Calculated properties

Ba16AcSn15O47F in P1 was studied in B3LYP, where its mean atomic volume equals 15.0 Å3/atom.
germanium monosulfide in Cmcm was studied in r2SCAN+rVV10, where its mean atomic volume equals 23.9 Å3/atom. As measured, GeS (Pnma) has a volume of 20.54 Å³/atom (diffraction).
Within r²SCAN, Y2GaHf3N3 in Cmcm is found to have a mean atomic volume of 15.7 Å3/atom.
Tl2Ba2HfNb2O10 in Cmcm was studied in r²SCAN, where its mean atomic volume equals 15.4 Å3/atom.